Compound	Space group	System	Theory	Remark	Result	observed
epsilon-NbN	-	at 1.5 GPa	SCAN	-	D(E) averaged from about 0.2 eV below to about 0.2 eV above EF 0.525 states/eV per atom	-
BaCa6	No. 148	-	HSE	-	atomic volume 47.0 Å³/atom	-
SrZnGeSe4	No. 40	-	r²SCAN	-	formation enthalpy -1.08 eV/atom	-
MgNa2SnS4	No. 111	-	WC	-	calculated band-gap energy 1.52 eV	-
CuGaSi2O6	No. 146	-1% biaxial strain in the (0001) plane	SevenNet-l3i5 (machine-learned potential)	-	atomic volume 8.9 Å³/atom	-
B1 ZnS	-	-2.4% biaxial strain in the (001) plane	BEEF-vdW	-	atomic volume 16.6 Å³/atom	unstrained ZnS (16-layer polytype, P63mc): volume = 19.78 Å³/atom (diffraction)
Sc5Ga3N8	No. 21	-	PET-OMat-S (machine-learned potential)	-	Debye temperature (elastic) 714.1 K	-
InGaAlAs3	No. 156	-	GGA-PBEsol	-	elastic constant C44 30.06 GPa; Poisson's ratio (Voigt–Reuss–Hill average) 0.273; Vickers hardness predicted by an empirical model 5.190 GPa; vL (polycrystal) 4.733 km/s; S-wave velocity of the polycrystalline material 2.644 km/s; Debye temperature (elastic) 301.5 K	-
SmNiRuGe2	I-4m2	at 1.5 GPa	HSE	-	atomic volume 17.6 Å³/atom	-
InB7P6As2	P3m1	-0.8% biaxial strain in the (0001) plane	HSE06+D3(BJ)	-	calculated band-gap energy 0.00 eV	-
Ga2ScAlO6	C2/m	on the lattice of Lu2ScAlO6	GGA-PBEsol	-	conduction-band effective mass 0.28 m_e	-
Ca2AlNbO6	No. 12	-	HSE	doubtful	hole conductivity effective mass (directional harmonic mean) 1.739 m_e	-
MnCu3Zn4	P4/mmm	-1.5% biaxial strain in the (100) plane	MS1	-	D(E) averaged from about 0.2 eV below to about 0.2 eV above EF 0.317 states/eV per atom; near-EF spin polarization -23.16 %; maximum site-projected spin moment 2.899 μB	-
Zr3Bi2P	No. 63	-	GGA-PBEsol	without LO-TO splitting	top zone-centre optical mode 312 cm-1	-
Cs2CaSnO4	No. 2	P-1 order	HSE	-	formation enthalpy -1.82 eV/atom	-
PbTi2SiO6	No. 225	at 8 GPa	rMS-RPBEl	-	atomic volume 11.6 Å³/atom	-